Computed values

| Crystal | Space group | Case | Method | Remark | Theoretical minimum direct band gap [eV] | experimental value |
|---|---|---|---|---|---|---|
| Sr2Hf7O16 | R-3 | (0001) biaxial strain, ε∥ = -2.25%, ε⊥ = 0 | GGA-PBE | - | 4.632 | - |
| wurtzite BAs | P63mc | +1.2% biaxial strain in the (0001) plane | HSE06@PBE | - | 2.688 | unstrained BAs (zinc blende, F-43m): smallest direct gap 4.12 eV (300 K, spectroscopic ellipsometry) |
| Ga5AlN6 | P3m1 | - | HSE06 hybrid DFT | - | 3.496 | - |
| Ta3NbN4O4 | Cm | +3% biaxial strain in the (001) plane, other dimensions held | vdW-DF-C09 | - | 1.993 | - |
| Li4Br3Cl | Pm-3m | - | HSEsol | - | 6.297 | - |
| Sr2ZrSnO6 | I4/m | biaxially strained by -1.6% in the (100) plane | GGA-PBEsol | - | 4.257 | - |
| InGaAl4N6 | P3m1 | - | mBJ | - | 2.268 | - |
| Pb2CaI6 | P3m1 | (0001) biaxial strain, ε∥ = +1.5%, ε⊥ = 0 | r2SCAN+D3(BJ) | - | 2.731 | - |
| ZrSn3S8 | R-3m | - | PBE0@PBE | - | 2.275 | - |
| β-quartz silicon dioxide | - | uniaxially strained by +0.75% along [1-100] | HSE06 hybrid DFT | - | 7.716 | unstrained SiO2 (P42/mnm): optical gap 8.75 eV (single crystal, 290 K, optical absorption threshold) |
| CsY2CAs | P4mm | - | HSE06@PBE | - | 1.272 | - |
| SnAsO3 | Fm-3m | - | HSE06 hybrid DFT | - | 1.905 | - |
| cubic zinc sulphide | - | - | PBE0@PBE | - | 3.900 | band gap 3.6 eV (sphalerite) |
| YCuOS | Pmm2 | - | GGA-PBE | doubtful: the gap is so narrow that the bands may be crossed or inverted | 0.451 | - |
| WS2 (tungsten disulphide) | - | 2D slab | HSE06 hybrid DFT | - | 2.523 | - |
| In4Te2SeS | P3m1 | - | HSE06@PBE | - | 0.498 | - |